Pt3NiGe2Si2 (Pm, no. 6), uniaxial [010] strain of +3.6% by DFT (PBE) => DOS within ~0.2 eV of EF 0.294 states/eV per atom, tension-positive uniaxial stress 4.558 GPa
Fe6PtNi (P4/mmm, no. 123) by DFT (PBEsol) => DOS within ~0.2 eV of EF 0.990 states/eV per atom, spin polarization near EF -55.31 %, largest local spin magnetic moment μ_spin 2.688 Bohr magnetons
Ni2P (P-62m, no. 189) by DFT (PBE) => DOS within ~0.2 eV of EF 0.639 states/eV per atom
MgSnAs2 (R3m, no. 160) by DFT-LDA (remark: doubtful) => DOS within ~0.2 eV of EF 0.101 states/eV per atom
AgIn2 (I4/mcm, no. 140) by rev-vdW-DF2 => DOS within ~0.2 eV of EF 0.368 states/eV per atom, energy difference ΔE with respect to the I4/mmm phase 55.09 meV/atom
TaSnS2Te2 (P-6m2, no. 187) by DFT-LDA => DOS within ~0.2 eV of EF 0.578 states/eV per atom
SbCoO3 (P4mm, no. 99), external pressure of 6 GPa by AM05 => DOS within ~0.2 eV of EF 0.414 states/eV per atom
body-centered cubic Ni by DFT (PBEsol) => DOS within ~0.2 eV of EF 1.693 states/eV per atom, ⟨vF⟩ 2.670 10⁵ m/s, spin polarization near EF -57.12 %, largest local spin magnetic moment μ_spin 0.548 Bohr magnetons, structural energy difference ΔE relative to the fcc phase 106.4 meV/atom [experimental value: Ni (Fm-3m): ordered moment 0.6 μB (for Ni, reduced to saturation at 0 K)]
NbMoSe2Te2, sheet, -3% biaxial strain in its plane by r2SCAN+rVV10 => DOS within ~0.2 eV of EF 0.358 states/eV per atom
TiBiFe2O6 (R3, no. 146), external pressure of 3 GPa by DFT (PBEsol) (remark: not the ground state) => DOS within ~0.2 eV of EF 0.572 states/eV per atom, spin polarization near EF -96.55 %, largest local spin magnetic moment μ_spin 3.491 Bohr magnetons
NiAs-type PtSb (P63/mmc) by DFT (r2SCAN) => DOS within ~0.2 eV of EF 0.449 states/eV per atom, ⟨vF⟩ 8.003 10⁵ m/s
PtGe (P213) by DFT (PBEsol) (remark: doubtful) => DOS within ~0.2 eV of EF 0.333 states/eV per atom
CdGeN2 (R3m, no. 160) by PBE+D3(BJ) => DOS within ~0.2 eV of EF 0.122 states/eV per atom
ordered TaSi0.5Ge0.5 (Pmm2, no. 25) by DFT (r2SCAN) => DOS within ~0.2 eV of EF 0.343 states/eV per atom, ⟨vF⟩ 7.258 10⁵ m/s
TaSiC2 (P3m1, no. 156), -1.5% (0001) biaxial strain, out-of-plane dimension fixed by DFT (PBE) => DOS within ~0.2 eV of EF 0.227 states/eV per atom
CrNbO4 (Cmmm, no. 65) by revPBE => DOS within ~0.2 eV of EF 0.150 states/eV per atom, spin polarization near EF 94.75 %, largest local spin magnetic moment μ_spin 2.779 Bohr magnetons